Calculated properties

At the isotropic Eliashberg theory in PBEsol level, Hf2Si (space group I4/mcm) shows a superconducting Tc within the isotropic approximation to Eliashberg theory of 0.0 K.
At the r2SCAN+rVV10 level, Ca2H2(CN2) (space group P-3m1) shows a net magnetization of 0.0 μ_B/atom.
In the lab, NaK2BP2 (C2/m) shows a volume of 27.16 Å³/atom (diffraction). At the vdW-DF3-opt2 level, NaK2BP2 (space group Ibam) shows an atomic volume of 23 Å³ per atom.
According to r2SCAN+rVV10, Al2SrP2 (space group P63/mmc) has a density of 2.99 g/cc, an E_hull (compound itself excluded from the hull) of 52 meV per atom and a cohesive energy Ec of 4.17 eV per atom.
Experimentally, K2Se3 (Cmc21) has a volume of 30.89 Å³/atom (diffraction). At the DFT (r2SCAN) level, K2Se3 (space group Cmc21) shows an atomic volume of 31 Å³ per atom.
In the lab, ZrO2 (phase not stated) shows a formation enthalpy of -1090 kJ/mol (298 K). At the DFT (r2SCAN) level, zirconium dioxide (ZrO2) (space group Pbcn) shows a formation energy from the elements of -3.7 eV per atom.
At the r2SCAN+rVV10 level, ZrCu2Zn (space group Fm-3m) shows a solar absorptance of a flat surface of 48 %, a plasmonic figure of merit −ε′/ε″ at 555 nm of 0.00, a R(555 nm) of 37 %, a visible light transmittance of a film 10 nm thick of 41 %, a polarised reflectance contrast ΔR at 555 nm of 0 points and an intermediate-to-maximum principal plasma frequency ratio of 1.
At the hybrid DFT (HSE06) level, ZnNaP (space group P4/nmm) (remark: without LO-TO splitting) shows a highest-frequency Γ mode without LO–TO splitting of 299 cm-1.
At the r2SCAN+rVV10 level, InSBr (space group Pmmn) shows a density of 4.80 g/cc, an E_hull (compound itself excluded from the hull) of 2 meV per atom and a cohesive energy Ec of 3.28 eV per atom.
According to DFT (r2SCAN), Li2B2Se5 (space group Cmme) has a net magnetization of 0.0 μ_B/atom.
At the DFT (r2SCAN) level, TiSrCl6 (space group P1) shows a density of 2.63 g/cc, an E_hull (compound itself excluded from the hull) of 42 meV per atom and a cohesive energy Ec of 3.96 eV per atom.
According to DFT (r2SCAN), BaB5C (space group P4mm) has a formation energy from the elements of -0.3 eV per atom.